At the PBE+U level, B4EuNi4Sc (P4mm) shows a magnetic moment per atom of 0.7 Bohr magnetons per atom.

At the DFT-PBE level, Sc3InN4 (C2/m) shows a static dielectric constant ε0 of 50.

According to PBE+D3(BJ), AlBr2P2Sb (P2/m) (under 4 GPa) has a density of states within about 0.2 eV of the Fermi energy of 0.226 states/eV per atom.

According to PBEsol+SOC, AlC2Nb (P63mc) (in the GaNbC2 lattice) has an electron band mass of 0.35 m0.

At the GFN1-xTB (tight binding) level, diamond cubic Si (Fd-3m) shows a GH of 47.09 GPa, a VRH Young's modulus of 119.0 GPa, an elastic modulus C11 of 129.4 GPa, an elastic modulus C12 of 61.32 GPa and an elastic modulus C44 of 58.51 GPa. Experiment gives Si (Fd-3m) a shear modulus of 66.6 GPa (isotropic aggregate from single-crystal elastic constants), a Young's modulus of 169 GPa (single crystal, bulk crystal), a C11 of 165.7 GPa (cubic, single crystal), a C12 of 63.9 GPa (diamond cubic, single crystal, 300 K, picosecond acoustics phonon imaging) and a C44 of 79.2 GPa (cubic, single crystal, 298 K).

At the DFT-PBE level, CdSeSnTe (Ima2) shows a cell volume per atom of 29 Å³/atom.

At the PET-OMAD-S (machine-learned potential) level, Si5Sn3 (P-43m) shows a GH of 31.00 GPa, a VRH Young's modulus of 80.07 GPa, an elastic modulus C11 of 92.99 GPa, an elastic modulus C12 of 49.48 GPa, an elastic modulus C44 of 39.31 GPa and a VRH Poisson's ratio of 0.291.

According to PET-MAD-S 1.6 (machine-learned potential), O4TiZr (P-4m2) (under 3 GPa) has a lowest Γ-point phonon frequency excluding acoustic modes (imaginary reported as negative) of -157.8 cm^-1.

According to DFT-PBEsol, As2In8P3Sb3 (Pm) ((100) biaxial strain, ε = +3%) has a cell volume per atom of 31 Å³/atom.

According to PBE+D3(BJ), Ti4S4SeTe3 (Pm) has a cell volume per atom of 22 Å³/atom.

At the DFT-r2SCAN level, Au2CuSn3 (C2/m) ((100) biaxial strain, ε = -3.6%) shows a density of states within about 0.4 eV of the Fermi energy of 0.346 states/eV per atom, a strain-induced change in total energy of 26.36 meV atom⁻¹ and a ⟨σ∥⟩ (tension positive) of -5.622 GPa.

According to DFT-PBE, CSnTeZn (I212121) ((001) biaxial strain, ε = -1%) has a maximum first-shell bond length around tin of 2.216 angstrom and an εzz (z normal to the (001) plane) of 0.878 %.

At the DFT (LDA) level, HfN2Zr (P-6m2) shows a density of states within about 0.2 eV of the Fermi energy of 0.256 states/eV per atom.

According to DFT (LDA), Ga4NP3 (Amm2) has a density ρ of 4.625 g/cm3, a ⟨dNN⟩ of 2.146 angstrom, a cell length a of 3.654 angstrom, a b of 7.338 angstrom, a lattice parameter c of 10.33 angstrom and an average N-site bond length (4 nearest neighbors) of 2.070 angstrom.

At the PET-MAD-S 1.6 (machine-learned potential) level, CaO9Pb2Ta3 (P4/mmm) (+1% (001) biaxial strain, out-of-plane dimension fixed) shows a strain-induced change in total energy of 3.638 meV atom⁻¹ and a ⟨σ∥⟩ (tension positive) of 4.360 GPa.

According to DFT-PBEsol, Al3As2P (Imm2) (uniaxial ε_[010] = -1.5%, ε⊥ = 0) (remark: without LO-TO splitting) has an ω_max(Γ) of 428 cm^-1.

At the DFT-PBE level, a 2D sheet of BiSb5Te9 (uniaxial strain of -1% in the sheet plane, transverse to the shortest primitive vector) shows a transverse in-plane strain ε_trans of 0.237 %.

According to DFT-PBE, Pb3Sn (Fm-3m) has a density of states within about 0.2 eV of the Fermi energy of 0.564 states/eV per atom.

According to DFT-r2SCAN, Al2BiLaO6 (P-3m1) (in the LaLuAl2O6 lattice) has a calculated minimum direct energy gap of 3.045 eV.

At the rVV10 level, TaVP2 (Imm2) shows a cell volume per atom of 15 Å³/atom.

At the DFT-PBE level, AgBr3Li2 (C2/m) shows a density ρ of 4.434 g/cm3, a ⟨dNN⟩ of 2.781 angstrom, a cell length a of 6.929 angstrom, a b of 11.99 angstrom, a lattice parameter c of 6.921 angstrom and a lattice angle β of the conventional cell of 109.6 deg.

According to PBE+D3(BJ), cinnabar-type HgSe (P3221) (-1% biaxial strain in the (0001) plane) has a cell length a of 4.241 angstrom, a lattice parameter c of 9.868 angstrom, a density ρ of 9.059 g/cm3, a ⟨dNN⟩ of 2.567 angstrom, a smallest first-neighbour distance of selenium of 2.567 angstrom and a maximum first-shell bond length around selenium of 2.567 angstrom. As measured, unstrained HgSe (tiemannite, F-43m) has a density of 8.266 g/cm³.

At the SevenNet-0 (machine-learned potential) level, Li2MnO8V3 (R3m) shows a cell volume per atom of 11 Å³/atom.

According to vdW-DF-cx, cubic perovskite F3KNi ((001) biaxial strain, ε = -3%) has a largest atomic spin magnetic moment of 1.522 μ_B. Experimentally, unstrained F3KNi (perovskite, Pm-3m) has an ordered moment of 1.9 μB (for Ni, neutron diffraction).